Simulation summary

Al4Rh3Ru (#123) / HSE06 / volume: 13.1 Å^3/atom
AgAu3 (#187) / WC / volume: 17.0 Å^3/atom
bcc Mo, -1.5% uniaxial strain along [001] / PET-MAD-S 1.6 (machine-learned potential) / volume: 15.7 Å^3/atom; vs lab value: unstrained Mo (Im-3m): volume = 15.57 Å³/atom (diffraction)
Al3Ga2In2N7 (#160) / r2SCAN / volume: 12.1 Å^3/atom
Si5GeSn4 (#119), at 2 GPa / PBEsol0+SOC / volume: 24.6 Å^3/atom
GaTl2La3 (#164) / HSE06 / volume: 30.0 Å^3/atom
scheelite-type MoCaO4 (#88), -1% biaxial strain in the (001) plane / LDA / volume: 12.1 Å^3/atom; vs lab value: unstrained MoCaO4 (I41/a): volume = 12.99 Å³/atom (298 K, diffraction)
MoTa8W3 (#71), at 4 GPa / r2SCAN / volume: 16.9 Å^3/atom
MgNaP (#129) / PBEsol / volume: 21.1 Å^3/atom
SnZnCu2SeTe3 (#8) / MACE-MPA-0 (machine-learned potential) / volume: 28.2 Å^3/atom
Ti6TaSiC4 (P-6m2) / PET-MAD-S 1.6 (machine-learned potential) / volume: 12.6 Å^3/atom
ScLaLi2Te4 (#10) / PET-MAD-S 1.6 (machine-learned potential) / volume: 28.7 Å^3/atom
InHg2AgS4 (#121), +3% uniaxial strain along [001] / PET-MAD-S 1.6 (machine-learned potential) / volume: 25.4 Å^3/atom
NbTa2N3 (#190) / HSE03+SOC / volume: 11.3 Å^3/atom
GaB2N2P (#119), +2.4% biaxial strain in the (001) plane / PBEsol+D3 / volume: 9.9 Å^3/atom
Zn2KRbF6 (#225) / r2SCAN / volume: 13.6 Å^3/atom
Zn4TaNbN6 (Cm) / HSE06 / volume: 12.7 Å^3/atom
Mg2TiO4 (Imma) / r²SCAN+D3(BJ) / volume: 10.6 Å^3/atom
Ruddlesden-Popper TiSr2O4, +1.5% biaxial strain in the (110) plane / rigid-ion Morse (force field) / volume: 14.1 Å^3/atom; vs lab value: unstrained TiSr2O4 (I4/mmm): volume = 13.58 Å³/atom (diffraction)
CuNb2 (#140) / HSE06 / volume: 16.0 Å^3/atom
Ag2PbBr4 (C2/m), +0.75% biaxial strain in the (010) plane / MACE-MPA-0 (machine-learned potential) / volume: 35.4 Å^3/atom
Ru3W (#221) / MACE-MPA-0 (machine-learned potential) / volume: 14.6 Å^3/atom
AuAs (#74) / PBEsol / volume: 19.7 Å^3/atom
MoHfGe2 (#44) / PBEsol / volume: 17.8 Å^3/atom